Calculated properties

AM05 gives a neutral Zr vacancy in Zr3RhCu2Al3 in P31m (27-atom cell) a near-Fermi-level density of states (DOS, window half-width ≈ 0.4 eV) of 0.777 states/eV per atom.
r2SCAN+SOC gives a (101)-oriented AlAu4 surface in I4/m, #87 (film thickness 11.6 Å) (remark: doubtful: it includes the strain energy of another functional's geometry) a surface energy σ of 1.12 J/m².
GAM predicts that Al3Ta5 in Cmmm, #65 has a near-Fermi-level density of states (DOS, window half-width ≈ 0.4 eV) of 0.567 states/eV per atom.
r²SCAN predicts that Mo_Sc in 3R-CuO2Sc (1 out of 7) has a substitutional energy of 5.43 eV.
r2SCAN+D3(BJ)-ATM gives a neutral Mo-on-Ti antisite (6-fold site) in Ti2Mo2S7Te in P3m1 (36-atom cell, from the pure elements) (remark: doubtful: it includes the strain energy of another functional's geometry) a formation energy of 1.68 eV.
r²SCAN predicts that a (11-20)-oriented Co2CuNi surface in P3m1, #156 (film thickness 6.2 Å) has a surface energy σ of 2.34 J/m².
r2SCAN+rVV10 gives the (100) surface of PtNi2 in C2/m (15.4 Å film) a near-Fermi-level density of states (DOS, window half-width ≈ 0.2 eV) of 0.892 states/eV per atom, a spin polarisation near the Fermi level of -71.64 % and a largest local magnetic moment (spin contribution) of 1.083 μ_B.
LDA gives MoN2Ti in P-3m1, #164 (remark: doubtful: it includes the strain energy of another functional's geometry) a formation energy of -1.41 eV atom⁻¹.
optB88-vdW gives neutral In_Sc (site 2 of 2) in ordered Sc0.4In0.2Al0.4N in Imm2, #44 (50-atom supercell) a calculated max. energy gap near EF of 1.637 eV and a calculated HOMO-LUMO gap of 1.637 eV.
HSE12 predicts that AlIn3N3P in P3m1, #156 has a calculated band gap of 0.00 eV.
PBEsol gives Sc_Rh in PdRhSe3 in R-3, #148 (1 out of 6) a near-Fermi-level density of states (DOS, window half-width ≈ 0.4 eV) of 0.556 states/eV per atom.
r²SCAN predicts that neutral V_Sn in InRu2Sn in P4/mmm, #123 (32-atom supercell) has a near-Fermi-level density of states (DOS, window half-width ≈ 0.4 eV) of 0.885 states/eV per atom.
PBEsol predicts that a (11-20)-oriented AsCuGeS surface in R3m, #160 (film thickness 5.7 Å) has a work function φ of 5.16 eV.
LDA gives HfMn2Ta in P4/mmm, #123 a near-Fermi-level density of states (DOS, window half-width ≈ 0.2 eV) of 0.871 states/eV per atom, an average band velocity magnitude at EF of 3.413 10⁵ m/s and a largest local magnetic moment (spin contribution) of 0.001 μ_B.
r²SCAN gives B-O5V2 a V/N of 10.2 Å^3/atom. As measured, O5V2 (Pmmn) has a volume of 12.91 Å³/atom (diffraction).
AM05 predicts that a (10-10)-oriented ordered Mg0.5Zn0.5S0.5Se0.5 surface in P6_3mc, #186 (film thickness 3.5 Å) has an E_vac − E_CBM of 2.84 eV.